Calculated properties

| formula | symmetry | system | functional | remark | result | expt. |
|---|---|---|---|---|---|---|
| ordered AlP₀.₆Sb₀.₄ | Imm2 | (100) facet, film thickness 8.1 Å | LDA | doubtful: it includes the strain energy of another functional's geometry | surface energy γ 0.83 J/m2 | - |
| Ga2Al3N2P3 | P1 | neutral Ga vacancy (next to 3 N and 1 P), 30-atom cell | r2SCAN+rVV10 | doubtful: the moment doesn't fit the electron count, so bands are partly filled on this k-mesh | total spin moment per cell 1.776 Bohr magnetons; maximum atom-resolved spin moment 0.300 Bohr magnetons | - |
| Y2Pd4GaSn3 | C222 | - | r²SCAN | - | cell parameter a 6.156 angstrom; b 6.191 angstrom; cell parameter along the c axis 10.89 angstrom | - |
| Ta | Im-3m | - | PET-MAD-S 1.6 (machine-learned potential) | - | polycrystalline longitudinal sound velocity 3.331 km s⁻¹; polycrystalline shear wave velocity 1.469 km s⁻¹; elastic-constant Debye temperature TD 187.9 K | longitudinal speed of sound 4.1 km/s (polycrystal, 293 K), transverse speed of sound 2.036 km/s (293 K), Debye temperature 245 K (bcc, calorimetric, approximate) |
| Ba2MgZn3Ga4 | P-4m2 | - | r²SCAN | - | density of states within about 0.4 eV of the Fermi energy 0.486 states/eV per atom | - |
| Zn₃SbI₃ | Pm | neutral vacancy on the I sublattice (site 3 of 3), 28-atom supercell | PBEsol | - | calculated widest gap in the density of states around EF 1.024 eV; calculated energy gap between occupied and unoccupied states 0.000 eV | - |
| Ca4Bi2O | I4/mmm | neutral Ca vacancy (14-fold site), 35-atom cell | r2SCAN+D3(BJ)-ATM | - | calculated widest gap in the density of states around EF 1.129 eV; calculated energy gap between occupied and unoccupied states 0.000 eV | - |
| ordered LaIn₀.₅Ga₀.₅O₃ | C2/m | - | PBEsol | - | electron band mass 0.43 mₑ | - |
| RuW₄V₅ | P4/mmm | - | r2SCAN+D3(BJ)-ATM | - | E_f -0.16 eV/atom | - |
| ordered YHfZn₁.₇₅Cd₀.₂₅ | C2/m | dopants far apart | PBEsol | - | density of states within about 0.4 eV of the Fermi energy 0.729 states/eV per atom; pairwise interaction energy ΔE_int (positive = repulsive) -0.011 eV | - |
| Ni₃PdSc₄ | R3̄m | (101̄0) facet, film thickness 3.9 Å | PBEsol | - | vacuum work function 2.94 eV | - |
| pyrite-type magnesium peroxide | - | Pt substitutional on Mg, with 25% platinum | HSE06 | - | calculated widest gap in the density of states around EF 1.625 eV; calculated energy gap between occupied and unoccupied states 0.000 eV; total spin moment per cell 2 Bohr magnetons; maximum atom-resolved spin moment 0.321 Bohr magnetons | MgO2 (Pa-3): optical gap 4.41 eV (nanostructure, UV-Vis absorption) |
| MnOF2 | P21/c | (010) surface, 9.8 Å film | r²SCAN | - | maximum atom-resolved spin moment 4.015 Bohr magnetons | - |
| SnSr₂S₃Se | Ama2 | neutral vacancy on the Se sublattice, 28-atom supercell, referenced to the pure elements | PBEsol | - | defect formation enthalpy ΔHf 1.43 eV | - |
| LaYSc2O8 | Cm | - | LC-ωPBE | - | median optical transition energy E_med 16.77 eV | - |
| AlHf₂N MAX phase | - | neutral N self-interstitial, 32-atom supercell, referenced to the pure elements | r2SCAN+SOC | doubtful: it includes the strain energy of another functional's geometry | defect formation enthalpy ΔHf -0.66 eV | - |